Simulation summary

Task: estimate the r²SCAN result for P substituting for Se in a sheet of HfSeTe (under +2.4% of biaxial strain in its plane, 25% P).
Answer: workfunction 5.87 eV

Q: What does PBE+D4 give for ordered NaCl₀.₅Br₀.₅(112̄0) [R3̄m] (4.0 Å thick film)?
A: The CBM depth below vacuum is 2.10 eV.

Task: estimate the revPBE result for NbSiC₂ [P3m1].
Answer: average DOS within approximately ±0.4 eV of the Fermi level 0.361 states/eV per atom

Task: estimate the PW91 result for C substituting for N in willemite-II Si3N4 [I-43d] (1 in 16).
Answer: net spin magnetisation per cell 1 μB and largest on-site spin moment 0.335 μB

Task: estimate the r²SCAN result for a two-dimensional structure of ZrSSe [P6₃mc] (4L) (remark: doubtful).
Answer: CBM depth below vacuum 5.68 eV

Q: What does rev-vdW-DF2 give for WSeTe [Pnnm]?
A: The volume is 23.1 Å³/atom.

Task: estimate the GGA-PBE result for half-Heusler TiCoAs [F-43m] (remark: doubtful).
Answer: total (electronic + ionic) dielectric constant 30.2

Task: estimate the MACE-MPA-0 (machine-learned potential) result for AlTaO₄ (aluminum tantalate) [C2/c] (remark: doubtful).
Answer: volume 9.9 Å³/atom
In the lab, AlTaO4 (C2/m) shows a volume of 11.73 Å³/atom (diffraction).

Task: estimate the HSE06@PBE result for the (110) surface of rock-salt SrTe [Fm-3m] (7.0 Å film).
Answer: calculated minimum vertical band gap 1.732 eV
In the lab, bulk SrTe (Fm-3m) shows a smallest direct gap of 3.6 eV (optical spectroscopy).

Q: What does LDA give for LiAsSe₂(1 1 0) [C2/m] (10.8 Å thick film)?
A: The CBM depth below vacuum is 4.83 eV.

Q: What does GGA-PBEsol give for Cs₃KCl₂I₂ [I4/mmm]?
A: The ε_∞ (isotropic average) is 2.647, the long-wavelength index of refraction (isotropic average) is 1.627 and the refractive index difference n_e − n_o is -0.015.

Q: What does LDA give for HfWN₂(112̄0) [P6̄m2] (4.4 Å thick film)?
A: The average nearest-neighbour interatomic distance is 2.071 angstrom, the geometric slab thickness excluding atomic radii is 2.933 angstrom and the min. internuclear distance is 1.998 angstrom.

Q: What does r2SCAN+rVV10 give for a two-dimensional structure of Ge₂Sc₂Se₅ [P3̄m1] (number of layers: 1)?
A: The cleavage energy is 0.27 J m-2.

Q: What does PET-OMat-S (machine-learned potential) give for C54-titanium disilicide(0 1 0) (8.2 Å thick film)?
A: The surface energy is 1.84 J m-2.

Task: estimate the WC result for C substituting for N (C_N) (next to 3 Ge and 1 Zr) in Zr₃Ge₃N₈ [R3̄m] (1 in every 16 substituted) (remark: doubtful: it includes the strain energy of another functional's geometry).
Answer: ΔE_sub 3.37 eV

Q: What does PET-MAD-S 1.6 (machine-learned potential) give for rutile HfO2 [P42/mnm]?
A: The volume is 12.5 Å³/atom.
In experiments on HfO2 (P21/c), the volume is 11.53 Å³/atom (diffraction).

Q: What does SCAN give for a neutral Ni vacancy defect (Vac_Ni) in CoNi₂Si₆ [Immm] (36-atom supercell)?
A: The average DOS within approximately ±0.4 eV of the Fermi level is 0.189 states/eV per atom.

Task: estimate the HSE06 result for LiBiI₄(1 1 0) [Imma] (12.5 Å thick film).
Answer: CBM depth below vacuum 4.17 eV

Q: What does RPBE give for BaSeS₃(0 0 1) [P2₁/m] (6.8 Å thick film)?
A: The CBM depth below vacuum is 3.48 eV.

Q: What does r²SCAN give for a neutral P vacancy defect (Vac_P) (site 2 of 2) in ordered InP₀.₇₅As₀.₂₅ [I4̄2m] (32-atom supercell)?
A: The calculated largest energy gap near the Fermi level is 0.616 eV and the calculated energy gap between occupied and unoccupied states is 0.000 eV.

Task: estimate the r²SCAN result for a sheet of HfZrTaSe6.
Answer: average DOS within approximately ±0.4 eV of the Fermi level 0.299 states/eV per atom

Q: What does r²SCAN give for a two-dimensional structure of GeIn₂Te₄?
A: The average DOS within approximately ±0.4 eV of the Fermi level is 0.221 states/eV per atom.

Task: estimate the r2SCAN+rVV10 result for the (0001) facet of SnO₂ (tin dioxide) [P3₂21] (12.5 Å thick film).
Answer: CBM depth below vacuum 5.37 eV
In the lab, SnO2 (P42/mnm) shows an electron affinity of 4.9 eV.

Task: estimate the MS2 result for Y substituting for Cd in CdO [F-43m] (25% Y).
Answer: calculated largest energy gap near the Fermi level 0.911 eV and calculated energy gap between occupied and unoccupied states 0.000 eV
Experimentally, undoped CdO (Fm-3m) has an optical gap of 2.1 eV (mostly optical values, may exceed electronic gap).

Q: What does GGA-PBE give for Mg3AsSb [Pmm2]?
A: The G_H is 22.46 GPa and the E_Hill is 56.70 GPa.

Task: estimate the GGA-PBEsol result for HfZr₂N₃ [P3̄m1].
Answer: B_0 276 GPa

Task: estimate the GGA-PBEsol result for CoCu₂ [I4/mmm].
Answer: average DOS within approximately ±0.2 eV of the Fermi level 0.815 states/eV per atom, average electron speed at the Fermi level 3.573 10⁵ m/s, spin polarization P close to the Fermi level -61.17 %, G_H 66.37 GPa, E_Hill 178.1 GPa and elastic stiffness c11 315.4 GPa

Task: estimate the PET-OMat-S (machine-learned potential) result for Hf₄Si₄P₂ICl [I4mm].
Answer: volume 18.2 Å³/atom

Task: estimate the HSE06@PBE result for neutral F in an interstitial position (Fᵢ) in InGaAl₂O₆ [P1] (30-atom supercell) (remark: doubtful).
Answer: calculated largest energy gap near the Fermi level 1.774 eV

Task: estimate the GGA-PBEsol result for the (112̄0) facet of Al₂O₃ (alumina) [R3m] (6.0 Å thick film).
Answer: surface energy 1.22 J m-2
Measurements on Al2O3 (phase not stated) find a mean surface energy of 0.905 J/m² (face).

Q: What does PET-OMAD-S (machine-learned potential) give for In₃PAs₂ [P3m1]?
A: The volume is 27.3 Å³/atom.

Task: estimate the r2SCAN+D3(BJ) result for neutral antisite Ru on the Ti sublattice (Ru_Ti) in TiNbRu₄Al₂ [R3̄m] (32-atom simulation cell, with respect to the elemental phases).
Answer: defect formation enthalpy ΔH_f 2.69 eV